{"formula": "Pb₅S₄Te", "sg": "R-3m", "xc": "r²SCAN", "average volume per atom [A^3/atom]": 28.1}
{"formula": "NiSiZn", "sg": "Pmmm", "xc": "AM05", "N(E) within ~0.2 eV of E_F [states/eV per atom]": 0.420, "average Fermi velocity [10⁵ m/s]": 6.495}
{"formula": "rutile O₂Sn", "case": "uniaxial strain ∥ [110]: -3%", "xc": "PBEsol", "E(ε) − E(0) [meV per atom]": 12.38, "longitudinal stress in uniaxial tension (+) or compression (−) [GPa]": -10.65}
{"formula": "MnS₂", "sg": "R-3m", "xc": "LDA", "N(E) within ~0.2 eV of E_F [states/eV per atom]": 0.662, "average Fermi velocity [10⁵ m/s]": 2.943, "degree of spin polarisation around E_F [%]": -16.36, "largest on-site spin moment [Bohr magnetons]": 2.111, "measured": "MnS2 (pyrite, Pa-3): ordered moment = 5 μB (for Mn)"}
{"formula": "SrHgO2", "sg": "P63/mmc", "xc": "r²SCAN", "average volume per atom [A^3/atom]": 20.2, "measured": "SrHgO2 (P3221): volume = 20.14 Å³/atom (diffraction)"}
{"formula": "BiCuOSe", "sg": "P4/nmm", "case": "under 6 GPa pressure", "xc": "r²SCAN", "remark": "without LO-TO splitting", "ω_max(Γ) [cm-1]": 447}
{"formula": "Ba₂Ca₇Mg₂Sr", "sg": "I4mm", "xc": "PET-OMat-S (machine-learned potential)", "enthalpy of formation [eV per atom]": 0.00}
{"formula": "MnMgC2O6", "sg": "R-3", "xc": "PBEsol", "enthalpy of formation [eV per atom]": -1.79}
{"formula": "InGaN2", "sg": "P3m1", "case": "at 3 GPa", "xc": "r²SCAN", "average volume per atom [A^3/atom]": 13.3}
{"formula": "ZnCdTe2", "sg": "P3m1", "xc": "r2SCAN+rVV10", "remark": "without LO-TO splitting", "ω_max(Γ) [cm-1]": 204}
{"formula": "La4Mg3Ga", "sg": "R-3m", "case": "at 2 GPa", "xc": "vdW-DF2", "average volume per atom [A^3/atom]": 30.1}
{"formula": "CsRbCd2P2", "sg": "P4mm", "xc": "LDA", "effective mass of electrons [m_e]": 0.26}
{"formula": "Cu₃Pt₂", "sg": "C2/m", "xc": "LDA", "enthalpy of formation [eV per atom]": -0.10}
{"formula": "Cs2SnTeO6", "sg": "R3", "xc": "LDA", "computed band gap [eV]": 2.46}
{"formula": "In2Ga2N3Sb", "sg": "R3m", "case": "at 8 GPa", "xc": "HSE12", "average volume per atom [A^3/atom]": 16.0}
{"formula": "GdNaSe₂", "sg": "R-3m", "case": "-1.6% (0001) biaxial strain", "xc": "PBEsol", "average volume per atom [A^3/atom]": 24.9}
{"formula": "Sr2TaNbO7", "sg": "Cm", "xc": "MACE-MPA-0 (machine-learned potential)", "Voigt–Reuss–Hill shear modulus [GPa]": 19.90, "Young's modulus (Voigt–Reuss–Hill average) [GPa]": 54.49, "maximum zone-centre vibrational frequency of the computational cell [cm-1]": 802.8, "alloy formation enthalpy from the C2/m parent compounds Sr₂Nb₂O₇ and Sr₂Ta₂O₇ [meV per atom]": 0.197, "polycrystalline Poisson's ratio ν (Hill average)": 0.369, "longitudinal sound velocity v_l (polycrystalline) [km s⁻¹]": 4.578}
{"formula": "AuTa₂Zn", "sg": "Cmm2", "xc": "optB88-vdW", "enthalpy of formation [eV per atom]": -0.07}
{"formula": "GaHfTi₂", "sg": "Pmmm", "xc": "GAM", "minimum optical phonon frequency ω_min at the Γ point (imaginary modes negative) [cm-1]": 127.6}
{"formula": "BaIn₂", "sg": "Imma", "xc": "PBEsol", "remark": "without LO-TO splitting", "ω_max(Γ) [cm-1]": 141}
{"formula": "AuFeI₄", "sg": "I-4", "case": "constrained to the AgFeI₄ lattice", "xc": "PBEsol", "magnetic moment [μB/atom]": 0.81}
{"formula": "O₃PtSr", "sg": "Imma", "case": "-1% (100) biaxial strain", "xc": "PBEsol", "remark": "without LO-TO splitting", "ω_max(Γ) [cm-1]": 637}
{"formula": "ZrTaV2Ge2", "sg": "P4mm", "xc": "PET-OMat-S (machine-learned potential)", "enthalpy of formation [eV per atom]": -0.53}
{"formula": "AsAu₂Cs₃PRb", "sg": "Pm", "xc": "PBEsol0", "computed band gap [eV]": 2.02}